PdYAs$_{2}$ in P4/nmm, no. 129, (100) face, 12.0-Å-thick slab by r2SCAN+D3(BJ) => calculated band gap 0.00 eV
Al$_{5}$Pd$_{2}$Zr, (100) surface slab, thickness t ≈ 10 Å (ordered-cell indices) by PBEsol => calculated band gap 0.00 eV
InPdCa$_{4}$ in C2/c, no. 15, (110) face, 14.5-Å-thick slab by HSE06 => calculated band gap 0.00 eV
Hf2SeTe3 in Pm by HISS (remark: doubtful) => calculated band gap 0.36 eV
NbSrO$_{3}$ in Pnma, no. 62, (001) face, 11.3-Å-thick slab by TM => calculated band gap 0.00 eV
ZnRh$_{2}$Sr in R$\bar{3}$m, no. 166, (11$\bar{2}$0) face, 10.9-Å-thick slab by GAM => calculated band gap 0.00 eV
TlBr in P63/mmc by GW (G0W0@r2SCAN) => calculated band gap 3.60 eV [measured: TlBr (Pm-3m): band gap 2.68 eV]
PtSSe in P$\bar{3}$m1, no. 164, ultrathin sheet, layer count 4 by rev-vdW-DF2 (remark: doubtful: the gap is so narrow that the bands may be crossed or inverted) => calculated band gap 0.12 eV
In$_{2}$AuPd$_{8}$ in C2/m, no. 12, (110) face, 7.7-Å-thick slab by HSE06 => calculated band gap 0.00 eV
Pd$_{4}$Sc$_{3}$Mg$_{2}$ in P$\bar{3}$m1, no. 164, (0001) face, 8.7-Å-thick slab by HSE06 => calculated band gap 0.00 eV
Cu$_{3}$La in P6$_{3}$/mmc, no. 194 by BEEF-vdW => calculated band gap 0.00 eV
LiI in Fm-3m, (110) surface, 8.4 Å film by sX-LDA => calculated band gap 4.24 eV [measured: bulk LiI (Fm-3m): band gap 5.9 eV]
monoclinic NbAlO$_{4}$ in C2/m, no. 12, (001) face, 12.3-Å-thick slab by r2SCAN => calculated band gap 3.71 eV
K3AgAu2As2 in C2/m by sX-LDA => calculated band gap 1.46 eV
CuAlTeS in P-4 by r2SCAN-L => calculated band gap 1.44 eV
ScSH in P-6m2 by PBEsol => calculated band gap 0.76 eV